Simulation summary

According to r2SCAN, disodium sulfide (Na₂S) (P4/nmm, tetragonal) has a total magnetic moment per atom of 0.00 μ_B/atom. According to r2SCAN, SrMnCoGe2 (P4/nmm) has a ρ of 6.09 g cm⁻³, a decomposition energy ΔE_d (compound minus competing phases) of 49 meV per atom, an atomization energy per atom of 3.92 eV/atom and a DOS at the Fermi level of 0.35 per eV per atom. According to r2SCAN, lithium gold oxide (LiAu₅O₈) (P-4m2, tetragonal) has a mean atomic volume of 13.0 Å3/atom. According to r²SCAN+rVV10, potassium silver iodide (K₂AgI) (R-3m, rhombohedral) has a formation energy from the elements of -0.69 eV/atom. According to r2SCAN, lanthanum ruthenium boride (LaRu₂B₆) (Immm, orthorhombic) has a total magnetic moment per atom of 0.00 μ_B/atom. At the r2SCAN level, sodium nickel fluoride (NaNiF₄) (Cmc2₁, orthorhombic) (remark: the magnetic order is undecided) shows a largest atomic magnetic moment of 0.95 μ_B, a saturation magnetization of 0.16 T, a magnitude of the spin polarisation of the Fermi-level density of states of 100 % and an energy gain of the FM state over the most stable alternative spin configuration of 0.0 meV per magnetic atom. At the r2SCAN level, intermetallic La₂Co₇ (R-3m, rhombohedral) shows a largest atomic magnetic moment of 1.88 μ_B, a saturation magnetization of 0.81 T, a magnitude of the spin polarisation of the Fermi-level density of states of 69 % and an energy gain of the FM state over the most stable alternative spin configuration of 48.1 meV per magnetic atom. Measurements on La2Co7 (P63/mmc) find a saturation moment per atom of 0.733 μB. According to r²SCAN+rVV10, intermetallic Ti₃TaNb₃Mo (R3m, rhombohedral) has a formation energy from the elements of 0.04 eV/atom. According to HSEsol, MgCdPN3 (Cc) has a formation energy from the elements of -0.68 eV/atom. At the r2SCAN level, Mg2MnPBr3 (P3m1) shows a largest atomic magnetic moment of 3.74 μ_B, a saturation magnetization of 0.00 T and an energy gain of the FM state over the most stable alternative spin configuration of -424 meV per magnetic atom. According to r²SCAN+rVV10, Cs₄PtCO₃ (P-6m2, hexagonal) has a formation energy from the elements of -1.29 eV/atom. At the r²SCAN+U level, GeVF6 (R-3) shows a formation energy from the elements of -2.83 eV/atom. At the PBE level, GaBN₂ (Pna2₁, orthorhombic) shows a mean atomic volume of 8.5 Å3/atom. According to r2SCAN, U2OsC2 (I4/mmm) has a formation energy from the elements of -0.29 eV/atom. At the r2SCAN level, hafnium tungsten nitride (HfWN) (P4/nmm, tetragonal) shows a ρ of 15.75 g cm⁻³, an atomization energy per atom of 7.58 eV/atom and a DOS at the Fermi level of 0.42 per eV per atom. At the r2SCAN level, strontium calcium tin selenide (Sr₂CaSnSe₄) (Cm, monoclinic) shows a ρ of 4.58 g cm⁻³ and an atomization energy per atom of 4.24 eV/atom. At the r²SCAN+U level, barium iron osmium oxide (Ba₃FeOsO₇) (I4mm, tetragonal) shows a total magnetic moment per atom of 0.00 μ_B/atom. At the r2SCAN level, Cs₂GeIF₅ (P-6, hexagonal) shows a formation energy from the elements of -2.60 eV/atom. At the r2SCAN level, magnesium chromium rhenium oxide (Mg₃Cr₂ReO₈) (P-4m2, tetragonal) shows a formation energy from the elements of -2.26 eV/atom. At the r2SCAN level, intermetallic Ca₄Au₃In (Im-3m, cubic) shows a mean atomic volume of 24.6 Å3/atom. According to r2SCAN, intermetallic ZrFe₄Be₄Al₄ (I4/mmm, tetragonal) has a theoretical band gap of 0.00 eV. At the r²SCAN+rVV10 level, zirconium tin selenide (ZrSnSe₃) (R-3, rhombohedral) shows a ρ of 5.41 g cm⁻³, a decomposition energy ΔE_d (compound minus competing phases) of 99 meV per atom and an atomization energy per atom of 4.55 eV/atom. According to r2SCAN, lutetium chromium boride (LuCrB₄) (Cmmm, orthorhombic) (spin-unpolarized) has a ρ of 8.04 g cm⁻³, an atomization energy per atom of 6.12 eV/atom and a DOS at the Fermi level of 0.06 per eV per atom. According to r2SCAN, OsTeSe (P2₁3, cubic) has a B_0 of 151 GPa. According to r2SCAN, Sr2CrOsO6 (I4/m) has a largest atomic magnetic moment of 2.21 μ_B, a saturation magnetization of 0.00 T and an energy gain of the FM state over the most stable alternative spin configuration of -273 meV per magnetic atom. In experiments on Sr2CrOsO6 (R-3), the ordered moment is 2.03 μB (for Cr, 2 K, neutron powder diffraction) and the saturation moment per atom is 0.022 μB (polycrystal, 4.5 K, vibrating-sample magnetometry up to 35 T). At the r²SCAN+rVV10 level, HBr₃ (P-1, triclinic) shows a total magnetic moment per atom of 0.00 μ_B/atom. According to r2SCAN, Na3TiPt4 (I-43m) has a total magnetic moment per atom of 0.00 μ_B/atom. According to r²SCAN+U+rVV10, FeO(OH) (R3m) has a mean atomic volume of 9.3 Å3/atom. Experiment gives FeO(OH) (Cmc21) a volume of 9.31 Å³/atom (diffraction). At the PBE level, intermetallic BaMgPb (P4/nmm, tetragonal) shows a mean atomic volume of 34.8 Å3/atom. At the r²SCAN+U level, KMn₄NCl₆ (Pma2, orthorhombic) shows a largest atomic magnetic moment of 3.91 μ_B, a saturation magnetization of 0.00 T and an energy gain of the FM state over the most stable alternative spin configuration of -124 meV per magnetic atom. At the RPBE against the same mixture level, intermetallic LaMgAl (Imma, orthorhombic) (compare: mixture) shows a ΔE_RPBE vs. competing-phase mixture of 7 meV per atom. At the PBE level, scandium tantalum boride (ScTa₂B₆) (R-3m, rhombohedral) shows a total magnetic moment per atom of 0.00 μ_B/atom.